DFT results

crystal & space group & system & observed & method & remark & result \\
\hline
Co10SiGe & Imm2 & - & - & GGA-PBEsol & doubtful: it relaxed to a cell whose proportions differ from the given one's by over 8% & net magnetization 1.07 μB/atom \\
4H-SiC & - & -3.6% biaxial strain in the (0001) plane & unstrained SiC (4-layer polytype, P63mc): electron mobility 900 cm²/(V s) (300 K, handbook's upper value for pure samples) & PBEsol on HSE06 bands + SOC & doubtful & mean μ$_e$ in the strained plane at room temperature 1240 cm²/Vs \\
Ga$_2$AlAsSe$_2$S & Cm & - & - & GGA-PBEsol & - & m$_h$* (harmonic average over directions) 0.610 mₑ; shear modulus (VRH average) 24.81 GPa; modulus of elasticity (Hill average) 61.34 GPa; max. Γ phonon freq. (computed cell) 486.3 cm-1; E$_{mix}$ (ref. Ga$_2$AlAsSe$_3$ and Ga$_2$AlAsS$_3$, both Cm) -6.931 meV per atom; Hill-averaged Poisson ratio 0.236 \\
KVCl$_6$ & F-43m & - & - & GGA-PBEsol & doubtful & static dielectric constant 10.1 \\
Fe$_7$Ga & I4/mmm & +1.5% biaxial strain in the (110) plane & - & r²SCAN & - & min. optical phonon freq. at Γ (imag. as negative) 147.4 cm-1 \\
Cd7S6Se & R3m & - & - & Stillinger-Weber (force field) & - & volume 25.2 A^3/atom \\
Ti$_6$In$_2$N & P-3m1 & - & - & r²SCAN & - & mass density 6.035 g/cm^3; average nearest-neighbor distance 2.274 Å; a-axis lattice constant 5.932 Å; c-axis length 4.792 Å; mean bond length between the In site and its 12 nearest neighbours 2.966 Å \\
CsKTiF$_6$ & P312 & on the lattice of CsKZrF6 & - & r²SCAN & - & average nearest-neighbor distance 2.110 Å; mean bond length between the Ti site and its 6 nearest neighbours 1.883 Å \\
MgInAlO4 & R3m & - & - & MACE-MPA-0 (machine-learned potential) & without LO-TO splitting & highest phonon wavenumber at q = 0 (without LO–TO splitting) 670 cm-1 \\
NiAlGe & F-43m & at 16 GPa & - & N12 & - & calculated band gap 0.00 eV \\
Nb$_3$Pd$_2$ & I4/mmm & -1.5% biaxial strain in the (001) plane & - & r²SCAN & - & volume 16.2 A^3/atom \\
BeCd$_3$Se$_4$ & I-42m & - & - & HSE & - & volume 25.4 A^3/atom \\
B3As2Bi & P3m1 & - & - & DFT-LDA & - & volume 15.3 A^3/atom \\
Ba8Ge2AsP & I4/mmm & - & - & HSE & - & volume 41.1 A^3/atom \\
CaZrTiPt$_2$ & I-4m2 & - & - & r²SCAN & - & room-temperature resistivity 23.1 micro-ohm cm \\
Ca$_2$TaN$_3$ & C2/c & - & - & GGA-PBEsol & - & conduction-band effective mass 0.48 mₑ \\
YPt$_5$Te & P4/mmm & - & - & GGA-PBEsol & - & min. optical phonon freq. at Γ (imag. as negative) 75.57 cm-1; ρ$_{ab}$ (phonon-limited, 300 K) 30.45 micro-ohm cm; c-axis electron-phonon resistivity at room temperature 27.59 micro-ohm cm; λ$_{ep}$ 0.384; mean free path of electrons at room temperature 7.238 nm \\
InTi$_4$SiC$_2$ & P$\bar{6}$m2 & - & - & HISS & - & calculated band gap 0.00 eV \\
CdZnHg$_2$STe$_3$ & Amm2 & -0.8% biaxial strain in the (001) plane & - & DFT-LDA & - & calculated band gap 0.00 eV \\
TiCo$_4$Ga & F-43m & - & - & GGA-PBEsol & - & volume 11.6 A^3/atom \\
Ag$_2$CuAl$_3$ & P3m1 & - & - & DFT-LDA & - & electronic density of states near the Fermi level (within about 0.2 eV) 0.284 states/eV per atom \\
fluorite-type MgF2 & Fm-3m & - & MgF2 (P42/mnm): band gap 12.0 eV & MN15-L & - & calculated minimum vertical band gap 7.721 eV \\
MgCdZnSe$_3$ & R3m & - & - & r2SCAN+rVV10 & - & volume 25.6 A^3/atom \\
HfAgGe & P-6m2 & - & - & SevenNet-0 (machine-learned potential) & doubtful: it relaxed to a cell whose proportions differ from the given one's by over 8% & volume 18.1 A^3/atom \\